DFT results

ordered Li2Ge0.5Si0.5P2 in Amm2, #38 by PBEsol → mean density of states in a window of roughly ±0.2 eV centred on E_F 0.208 states/eV per atom
GaTlCo4Mn2 in R-3m, #166 by WC → mean density of states in a window of roughly ±0.2 eV centred on E_F 0.765 states/eV per atom, electron spin polarization in an energy window around E_F 41.10 %, maximum local spin moment 2.849 μB
D023 Al3Hf, +1% biaxial strain in the (110) plane by PBEsol → mean density of states in a window of roughly ±0.2 eV centred on E_F 0.281 states/eV per atom, strain energy E_s 2.774 meV/atom, avg. in-plane stress (+ = tension) 2.609 GPa
CoFe in R-3m by PBEsol → mean density of states in a window of roughly ±0.2 eV centred on E_F 1.300 states/eV per atom, average band velocity magnitude at E_F 2.702 10⁵ m/s, electron spin polarization in an energy window around E_F -27.88 %, maximum local spin moment 2.312 μB, unscreened plasma energy averaged over polarisation directions 5.914 eV, in-plane Drude plasma frequency 6.057 eV [observed: CoFe (Pm-3m): ordered moment = 2.8 μB (for Fe, ordered alloy, approximate, neutron diffraction and magnetization)]
Sn2Ni2Cu3Ag in Amm2, #38 by LDA → mean density of states in a window of roughly ±0.2 eV centred on E_F 0.461 states/eV per atom
ordered Ag3P0.5As0.5 in P4/mmm, #123 by LDA → mean density of states in a window of roughly ±0.2 eV centred on E_F 0.328 states/eV per atom
AuPt in P-6m2, #187, +0.75% biaxial strain in the (0001) plane by PBE (remark: doubtful) → mean density of states in a window of roughly ±0.2 eV centred on E_F 0.523 states/eV per atom
Ni in Fm-3m by SCAN → mean density of states in a window of roughly ±0.2 eV centred on E_F 1.172 states/eV per atom, average band velocity magnitude at E_F 3.654 10⁵ m/s, electron spin polarization in an energy window around E_F -76.32 %, maximum local spin moment 0.775 μB [observed: ordered moment = 0.62 μB (for Ni, neutron scattering)]
Cu2NCl in C2 by r2SCAN+D3(BJ) → mean density of states in a window of roughly ±0.2 eV centred on E_F 0.394 states/eV per atom, average band velocity magnitude at E_F 3.781 10⁵ m/s
MoZrS4, two-dimensional structure, +2% biaxial strain in its plane by PBEsol → mean density of states in a window of roughly ±0.2 eV centred on E_F 0.616 states/eV per atom, strain energy E_s 9.946 meV/atom, average in-plane stress σ_2D (+ tensile, − compressive) 2.479 N/m
MoNi3 in Pmmn, +2.25% shear strain between [010] and [001] by PBE → mean density of states in a window of roughly ±0.2 eV centred on E_F 0.786 states/eV per atom
NiPtGe2 in Pmc2_1, #26, +1.2% biaxial strain in the (001) plane by SCAN → mean density of states in a window of roughly ±0.2 eV centred on E_F 0.287 states/eV per atom
W3Nb3PtAg in Pmmm, on the lattice of W3Mo3PtAg by LDA → mean density of states in a window of roughly ±0.2 eV centred on E_F 0.919 states/eV per atom
L12 Pd3Ni by PBE → mean density of states in a window of roughly ±0.2 eV centred on E_F 1.811 states/eV per atom, average band velocity magnitude at E_F 2.525 10⁵ m/s, electron spin polarization in an energy window around E_F -55.34 %, arithmetic mean of the Voigt and Reuss shear moduli 56.52 GPa, E_Hill 152.6 GPa, C11 214.8 GPa
WNbS4 in P-6m2, #187, +1.5% biaxial strain in the (0001) plane, other dimensions held by LDA → mean density of states in a window of roughly ±0.2 eV centred on E_F 0.443 states/eV per atom
γ-Nb4N3 in I4/mmm, -0.8% biaxial strain in the (001) plane by LDA → mean density of states in a window of roughly ±0.2 eV centred on E_F 0.379 states/eV per atom, strain energy E_s 3.898 meV/atom, avg. in-plane stress (+ = tension) -6.507 GPa
Fe2RuBiO6 in R3, #146, at 5 GPa by PBEsol (remark: not the ground state) → mean density of states in a window of roughly ±0.2 eV centred on E_F 0.618 states/eV per atom, electron spin polarization in an energy window around E_F -68.20 %, maximum local spin moment 3.471 μB
Ge2SbGaTe5 in P3m1, #156, +1.2% uniaxial strain along [0001] by rev-vdW-DF2 → mean density of states in a window of roughly ±0.2 eV centred on E_F 0.319 states/eV per atom, strain energy E_s 0.438 meV/atom, σ_uniaxial (tensile > 0) 0.399 GPa
BiGaPt2 in Pmmn, #59 by PBE → mean density of states in a window of roughly ±0.2 eV centred on E_F 0.406 states/eV per atom
WTaSe2Te2 in P-6m2, #187, at 6 GPa by PBE → mean density of states in a window of roughly ±0.2 eV centred on E_F 0.495 states/eV per atom
Ag2H2PCl in Amm2, #38 by PBE+D3(BJ) → mean density of states in a window of roughly ±0.2 eV centred on E_F 0.070 states/eV per atom
Ga4ZnNi in C2/m, #12 by LDA → mean density of states in a window of roughly ±0.2 eV centred on E_F 0.320 states/eV per atom
Ru3Ir5 in Amm2, +2.4% biaxial strain in the (001) plane, other dimensions held by LAK (remark: doubtful: the k-mesh, or the interpolation on it, may be too coarse) → mean density of states in a window of roughly ±0.2 eV centred on E_F 1.027 states/eV per atom
MoAs in P6_3/mmc, #194 by PBE → mean density of states in a window of roughly ±0.2 eV centred on E_F 0.505 states/eV per atom, average band velocity magnitude at E_F 5.271 10⁵ m/s
CuGaO2 in P3m1, at 6 GPa by revPBE (remark: doubtful: the average over energy may be far from the value at the Fermi level itself, and can even change the other way) → mean density of states in a window of roughly ±0.2 eV centred on E_F 0.408 states/eV per atom
B2 TaRu in Pm-3m by LDA → mean density of states in a window of roughly ±0.2 eV centred on E_F 1.500 states/eV per atom, average band velocity magnitude at E_F 3.585 10⁵ m/s
VTa3P4 in Pmm2, on the lattice of VMo3P4 by PBE → mean density of states in a window of roughly ±0.2 eV centred on E_F 0.192 states/eV per atom
ordered Zr0.5Ti0.5Si in P2_1/m, #11, +1% biaxial strain in the (100) plane by PBEsol → mean density of states in a window of roughly ±0.2 eV centred on E_F 0.290 states/eV per atom, strain energy E_s 3.055 meV/atom, avg. in-plane stress (+ = tension) 3.044 GPa
VZn4N4 in P-43m, #215 by PBEsol → mean density of states in a window of roughly ±0.2 eV centred on E_F 0.371 states/eV per atom, electron spin polarization in an energy window around E_F 69.54 %, maximum local spin moment 0.845 μB
Pt2Si3 in P6_3/mmc, #194 by PBEsol → mean density of states in a window of roughly ±0.2 eV centred on E_F 0.308 states/eV per atom
Ta2GeSn in P3m1 by PBEsol → mean density of states in a window of roughly ±0.2 eV centred on E_F 1.314 states/eV per atom, average band velocity magnitude at E_F 3.180 10⁵ m/s
WS3 in Imma, #74, +2% biaxial strain in the (010) plane, other dimensions held by PBEsol → mean density of states in a window of roughly ±0.2 eV centred on E_F 0.571 states/eV per atom, strain energy E_s 9.262 meV/atom, avg. in-plane stress (+ = tension) 4.062 GPa